| Crystal | Symmetry | System | Theory | Remark | Volume [Å³ per atom] | expt. |
|---|---|---|---|---|---|---|
| PtTa$_5$ | C2/m | -0.75% biaxial strain in the (100) plane | N12 | - | 17.0 | - |
| Si$_3$C | R3m | at 5 GPa | Tersoff (force field) | - | 14.0 | - |
| ZrRu2Si | Fm-3m | -1% uniaxial strain along [001] | r2SCAN | - | 14.7 | - |
| C40 vanadium disilicide | - | - | HSE06 | - | 12.4 | volume = 12.82 Å³/atom (diffraction) |
| WTiVSi$_6$ | P2 | - | r2SCAN | - | 13.3 | - |
| Ga$_4$In$_2$NP$_4$As | P1 | +1% biaxial strain in the (100) plane | r2SCAN+rVV10 | - | 20.6 | - |
| Ti2W3 | R-3m | +3% biaxial strain in the (0001) plane | SG4 | - | 16.2 | - |
| Al$_2$Ag$_2$Mg | C2/m | at 4.5 GPa | EAM (force field) | doubtful: it relaxed to a cell whose proportions differ from the given one's by over 8% | 17.5 | - |
| Al6Si5 | R-3c | -2.4% biaxial strain in the (0001) plane | r2SCAN | - | 18.6 | - |
| Sn$_6$Si$_5$Ge | Cm | - | r2SCAN+D3(BJ) | - | 26.9 | - |
| Mg2CdHgSSe3 | Amm2 | - | HSE06 | - | 26.8 | - |
| MgZr$_2$ | I4/mmm | - | r2SCAN | - | 23.3 | - |